ZrAuGa (Pnma), (110) surface, 3.4 Å film | HSEsol+SOC | work function Φ: 4.08 eV
β-sodium disulfide (P6₃/mmc, no. 194) | DFT-HSE06 | formation enthalpy: -0.91 eV per atom [lab value: formation enthalpy = -398 kJ/mol for Na2S2 (powder, 298.15 K, experimental value quoted from the National Bureau of Standards tables)]
Mo6CuPt (Pm-3) | DFT-r2SCAN | average volume per atom: 15.1 Å3/atom
Fe1 Pd9 Ti2 (P4/mmm, no. 123) | DFT-r2SCAN | DOS within ~0.4 eV of E_F: 0.471 states/eV per atom | spin polarisation of the electronic states near the Fermi level: -17.79 % | largest local spin magnetic moment μ_spin: 3.668 μ_B
Co1 Si1 V1 (R3̄m, no. 166), neutral native vanadium interstitial, 24-atom supercell, elemental reference states | r2SCAN+rVV10 | formation energy: -0.70 eV
Cd1 Ge2 Re3 (P6/mmm, no. 191) | DFT-HSE06 | DOS within ~0.4 eV of E_F: 0.448 states/eV per atom | arithmetic mean of the Voigt and Reuss shear moduli: 92.03 GPa | VRH-averaged elastic modulus E: 240.0 GPa | elastic modulus C11: 388.7 GPa | elastic modulus C12: 158.4 GPa | elastic modulus C13: 100.5 GPa
TiMnIrSn (F-43m), (110) surface, 4.4 Å film | r2SCAN+rVV10 (remark: doubtful) | magnetic moment: 0.76 μB per atom
Mg4 Pt4 Rh4 Sc3 Ti1 (P4̄2m, no. 111) | MS-B86bl (remark: doubtful: it includes the strain energy of another functional's geometry) | formation enthalpy: -0.91 eV per atom
Fe1 Hf3 Rh2 (P4/mmm, no. 123), Rh-site Ni (Ni_Rh), on 1 of 8 sublattice sites | DFT-r2SCAN (remark: doubtful) | energy of substitution: 1.14 eV
Hf3 N4 Sc1 (Pm3̄m, no. 221) | DFT-r2SCAN | DOS within ~0.4 eV of E_F: 0.276 states/eV per atom
L12 TaCo₃ (Pm3̄m, no. 221), Ta-site Sr (Sr_Ta), on 1 of 8 sublattice sites | DFT-PBEsol | energy of substitution: 5.17 eV
Ta₂O₅ (tantala) (Cmmm, no. 65), Ta-site Rh (Rh_Ta), on 1 of 12 sublattice sites | DFT-r2SCAN | energy of substitution: 9.51 eV
Pd2 Sc1 Ti1 (P4/mmm, no. 123), neutral missing Sc atom (v_Sc), cell size N_atoms = 32 | HISS | DOS within ~0.4 eV of E_F: 0.563 states/eV per atom
RhPt3 (Pm-3m), (111) surface, 4.5 Å film | DFT-r2SCAN | average nearest-neighbor distance: 2.698 Å | height difference between the highest and lowest nuclei in the film: 2.358 Å | closest atom–atom distance: 2.698 Å
Ge4 N3 P5 (R3, no. 146) | PET-OMat-S (machine-learned potential) | formation enthalpy: 0.24 eV per atom
Cu2SiSeTe2 (Cmc21), (010) surface, 3.5 Å film | DFT-r2SCAN | specific surface energy: 0.26 J/m²
Al1 Ga1 Rh2 Ta2 (Amm2, no. 38) | DFT-PBEsol (remark: doubtful: it relaxed to a cell whose proportions differ from the given one's by over 8%) | DOS within ~0.4 eV of E_F: 0.493 states/eV per atom
Ga4 N1 P3 (R3m, no. 160), P-site Se (Se_P) (site 2 of 3), on 1 of 12 sublattice sites | vdW-DF-C09 (remark: doubtful: it includes the strain energy of another functional's geometry) | energy of substitution: -0.16 eV
Cu3 Li1 (R3̄m, no. 166) | DFT-r2SCAN | DOS within ~0.4 eV of E_F: 0.268 states/eV per atom
Cu1 Y3 Zn2 (P4/mmm, no. 123) | DFT-PBEsol | DOS within ~0.2 eV of E_F: 0.974 states/eV per atom
Cu11Al (P-62m) | SevenNet-0 (machine-learned potential) | formation enthalpy: -0.06 eV per atom
Al1 As3 B1 In1 (Pm, no. 6) | DFT-HSE06 | calculated electronic band gap: 0.54 eV
BaSr3Pd (Pm-3m) | HISS | bulk modulus K: 18 GPa
Y4PtGa12 (Im-3m), Ge substituting for Ga (9-fold site), 1 in 24 | DFT-HSE06 (remark: doubtful) | DOS within ~0.4 eV of E_F: 0.249 states/eV per atom
SrRhGe3 (I4mm) | PET-OMat-S (machine-learned potential) | bulk modulus K: 78 GPa
Al2 Ga1 Li3 O6 (C2/m, no. 12) | DFT-PBEsol | D_calc: 3.998 g cm⁻³ | average nearest-neighbor distance: 1.966 Å | lattice parameter a: 4.923 Å | length of lattice vector b: 8.526 Å | lattice parameter c: 5.035 Å | conventional unit-cell parameter β: 109.0 degrees
SrMg2O3 (Immm), (100) surface, 10.0 Å film | optB88-vdW (remark: doubtful: it includes the strain energy of another functional's geometry) | specific surface energy: 1.66 J/m²
Hf6 N7 Ti1 (R3̄, no. 148) | DFT-PBEsol (remark: doubtful) | DOS within ~0.4 eV of E_F: 0.342 states/eV per atom
Na1 O12 Sr4 Ta3 (Im3̄m, no. 229) | DFT-PBEsol | arithmetic mean of the Voigt and Reuss shear moduli: 79.79 GPa | VRH-averaged elastic modulus E: 201.7 GPa | elastic modulus C11: 299.1 GPa | elastic modulus C12: 63.97 GPa | elastic modulus C44: 61.28 GPa | frequency of the highest optical mode at Γ in the computed cell: 866.8 1/cm
Hf3NbPt4Ge4 (Pm) | DFT-r2SCAN | DOS within ~0.4 eV of E_F: 0.369 states/eV per atom | energy of mixing ΔE_mix (reference states: HfPtGe and NbPtGe, both in space group Pnma): 3.191 meV per atom
Sb3AsTe3 (C2/m), neutral Sb-on-As antisite, 42-atom cell | rVV10 | DOS within ~0.4 eV of E_F: 0.183 states/eV per atom
Al1 As3 In4 Sb2 (P1, no. 1), In-site Pb (Pb_In) (site 2 of 4), on 1 of 12 sublattice sites | DFT (LDA) (remark: doubtful: it includes the strain energy of another functional's geometry) | energy of substitution: 1.06 eV